| Formula | Symmetry | System | experiment | Theory | Remark | Result |
|---|---|---|---|---|---|---|
| Ti4Mo | I4/m | (100) surface, 10.7 Å film | - | HSE06 | - | electronic density of states near the Fermi level (within about 0.2 eV) 0.975 states/eV per atom |
| CaCu2Ge (calcium copper germanide) | P63/mmc | - | - | PET-MAD-S 1.6 (machine-learned potential) | without LO-TO splitting | ω_max(Γ) 247 cm⁻¹ |
| Nb2Mo2S3Se5 | P3m1 | chromium dopant on a niobium site (CrNb) (site 2 of 2), 1 in every 6 substituted | - | rVV10 | - | electronic density of states near the Fermi level (within about 0.4 eV) 0.387 states/eV per atom; degree of spin polarisation around E_F -16.37 %; maximum local spin moment 1.684 Bohr magnetons |
| LiO3 (lithium oxide) | Imm2 | (1 0 0) surface plane, d_slab = 8.2 Å | - | HSE06 | - | work function φ 5.64 eV |
| BaZn2Bi2 | I4/mmm | neutral Ba vacancy, 25-atom cell, from the pure elements | - | r²SCAN | - | E_form 3.25 eV |
| MgVRu2 | P4/mmm | - | - | r²SCAN | - | unit-cell parameter a 2.997 Å; unit cell dimension c 6.268 Å; crystallographic density D_x 8.182 g/cc; mean NN distance 2.595 Å; shortest nearest-neighbor distance 2.551 Å |
| Li4Si2Se5S | Cm | - | - | HSE06 | - | calculated energy gap 3.20 eV |
| Pd4Au5 | I4/mmm | (100) surface, 8.5 Å film | - | r2SCAN+D3(BJ)-ATM | - | electronic density of states near the Fermi level (within about 0.2 eV) 0.748 states/eV per atom |
| γ-FeSi2(1 1 0) | - | d_slab = 7.6 Å | FeSi2 (Cmce): work function 4.7 eV (film, ultraviolet photoelectron spectroscopy) | r²SCAN | - | work function φ 4.84 eV |
| Zr2Se3Te | - | neutral Te vacancy in a sheet, 36-atom cell | - | PBEsol | doubtful | work function φ 4.92 eV |
| Ca2SiO4(0 0 1) | C2/c | d_slab = 5.9 Å | - | HSE06 | - | ionization potential (IP) 7.44 eV |
| B2CV6 | R-3 | - | - | LDA | doubtful: it includes the strain energy of another functional's geometry | enthalpy of mixing ΔH_mix from the P-3m1 end members CV2 and BV2 4.251 meV/atom |
| Ir3PtAl4 intermetallic | P4/mmm | - | - | r²SCAN | - | unit-cell parameter a 2.921 Å; unit cell dimension c 12.86 Å |
| Ru2Co3Al5 intermetallic | P4/mmm | - | - | HSE06 | - | electronic density of states near the Fermi level (within about 0.2 eV) 0.245 states/eV per atom |
| Co4NiCu2 intermetallic | R3m | - | - | r²SCAN | - | electronic density of states near the Fermi level (within about 0.4 eV) 0.774 states/eV per atom; degree of spin polarisation around E_F -65.12 %; maximum local spin moment 1.956 Bohr magnetons |
| Cd3SeTe2 | Cm | - | - | HSE06 | - | calculated widest DOS gap near the Fermi level E_F 1.348 eV; calculated energy of the lowest unoccupied state relative to the highest occupied state 1.348 eV |
| rock salt PbTe | - | tin dopant on a tellurium site (SnTe), 1 in every 16 substituted | undoped PbTe (rock-salt, Fm-3m): band gap 0.3 eV | PBEsol | - | calculated energy of the lowest unoccupied state relative to the highest occupied state 0.000 eV; calculated widest DOS gap near the Fermi level E_F 0.248 eV |
| tetragonal PbTiO3 | - | tin dopant on a lead site (SnPb), 1 in every 8 substituted | - | r²SCAN | - | unit-cell parameter a 3.833 Å; unit cell dimension c 4.528 Å; mean dopant–neighbour distance over the 8 closest atoms 2.611 Å; change in average atomic volume 0.451 % |
| Hf5S3Se5Te2 | P3m1 | neutral Se-on-S antisite (site 3 of 3), 45-atom cell | - | r2SCAN+D3(BJ) | - | avg. 1NN radial relaxation around the defect (+ outward, − inward) 0.045 Å; largest host-atom relaxation distance 0.051 Å |
| 9R Cu(0001) | - | d_slab = 12.4 Å | Cu (Fm-3m): work function 4.65 eV (clean metal electrode) | r2SCAN+D3(BJ) | doubtful: the k-mesh, or the interpolation on it, may be too coarse | work function φ 4.97 eV |
| H6AsNO4 | I-42d | C substituting for N, 1 in 4 | - | EV93 | doubtful: the cell's symmetry or starting geometry may have kept it from a lower structure | maximum local spin moment 0.204 Bohr magnetons |
| Ir2Co intermetallic | I4/mmm | - | - | PBEsol | - | calculated energy gap 0.00 eV |
| Fe3PdPtNi2 | P-1 | - | - | HSE06 | doubtful: it includes the strain energy of another functional's geometry | enthalpy of mixing ΔH_mix from the C2/m end members Fe3Pt2Ni2 and Fe3Pd2Ni2 -2.81 meV/atom |
| Sn4GeS5Se5 | - | neutral sulfur vacancy (VS) (site 2 of 5) in a sheet, periodic cell with 30 atoms | - | r²SCAN | doubtful | ionization potential (IP) 6.31 eV |